PBE gives CsB<sub>3</sub>O<sub>5</sub> (cesium triborate) [P2<sub>1</sub>2<sub>1</sub>2<sub>1</sub>] a volume of 14.5 Å3/atom. Experimentally, it has a volume of 13.35 Å³/atom (diffraction). vdW-DF-cx predicts that 1T-titanium diselenide has a lattice constant a of 3.491 Å and a lattice parameter c of 5.940 Å. As measured, it has a = 3.537, c = 6.007 Å (1T, powder). HSE06 gives CdI2-type vanadium(II) chloride [P-3m1] a heat of formation of -1.89 eV/atom. In experiments on it, the formation enthalpy is -452 kJ/mol (298 K). revTPSS gives Nb<sub>3</sub>Br<sub>8</sub> (triniobium octabromide) [R-3m] (remark: it relaxed far from the starting structure) a volume of 28.5 Å3/atom. Measurements on it find a volume of 25.64 Å³/atom (diffraction).